Computed values

compound; symmetry; case; theory; remark; highest phonon wavenumber at q = 0 (without LO–TO splitting) [1/cm]; experimental value
Ca4NBiTe; Cmcm; -; PBEsol; without LO-TO splitting; 444; -
VCr₂ intermetallic; Fd3̄m, cubic; with the lattice vectors of NbCr₂; PBEsol; without LO-TO splitting; 389; -
LiZrIrNi intermetallic; F4̄3m, cubic; -; PBEsol; without LO-TO splitting; 417; -
ScIrPdIn intermetallic; I4̄m2, tetragonal; -; PBEsol; without LO-TO splitting; 256; -
lithium barium copper arsenide (LiBa₂CuAs₂); P6̄m2, hexagonal; -; PBEsol; without LO-TO splitting; 393; -
HfPtCuIn intermetallic; F4̄3m, cubic; -; r2SCAN; without LO-TO splitting; 155; -
Hf2Ti2CN; Pm; -; PBEsol; without LO-TO splitting; 653; -
Zr₂SSeTe₂; P3m1, trigonal; -; r²SCAN+D3(BJ); without LO-TO splitting; 290; -
Ca₄BiTe₂I; I4/mmm, tetragonal; -; PET-OMat-S (machine-learned potential); without LO-TO splitting; 169; -
InAlPSb; P222₁, orthorhombic; with the lattice vectors of InAlAsSb; r2SCAN; without LO-TO splitting; 343; -
K₂NaH₂F; Cm, monoclinic; -; PBEsol; without LO-TO splitting; 878; -
Ga₃Al₃N₄As₂; P3m1, trigonal; -; PET-OMat-S (machine-learned potential); without LO-TO splitting; 688; -
HfFe₅ intermetallic; F4̄3m, cubic; +3.6% [110] uniaxial strain; PBEsol; without LO-TO splitting; 412; -
titanium carbide (Ti₄C₅); I4/m, tetragonal; -; r2SCAN; without LO-TO splitting; 615; -
Ag₂CuSbS₄; I4̄2m, tetragonal; -; PBEsol; without LO-TO splitting; 309; -
Au₂InAlS₂Se₂; C2, monoclinic; (010) in-plane biaxial strain of -3%; r2SCAN; without LO-TO splitting; 465; -
Ca3AsBr3; Pm-3m; -; r²SCAN+D3(BJ); without LO-TO splitting; 204; -
BaSr3Mg2As4; Cm; -; r2SCAN; without LO-TO splitting; 275; -
Li2Nb2Se3S; P3m1; +1.5% uniaxial strain along [11-20]; HSE06; without LO-TO splitting; 421; -
Sn; Pm-3n; -; PBEsol; without LO-TO splitting; 157; Sn (beta-Sn, body-centred tetragonal, I41/amd): highest zone-centre phonon 125.1 cm⁻¹ (300 K, Raman scattering)
La₆Sb₃Se₂S; C2/m, monoclinic; ε = +3% along [010], all other strain components zero; CHGNet 0.3.0 (machine-learned potential); without LO-TO splitting; 172; -
CuIn₃As₂S₂; P4̄m2, tetragonal; with the lattice vectors of CuIn₃P₂S₂; SevenNet-l3i5 (machine-learned potential); without LO-TO splitting; 288; -
magnesium zinc selenide (MgZn₂Se₃); Cmc2₁, orthorhombic; with the lattice vectors of MgZn₂S₃; r2SCAN; without LO-TO splitting; 361; -
anatase titania; I4₁/amd, tetragonal; -; r2SCAN; without LO-TO splitting; 631; highest zone-centre phonon 639 cm⁻¹ (anatase, powder, Raman)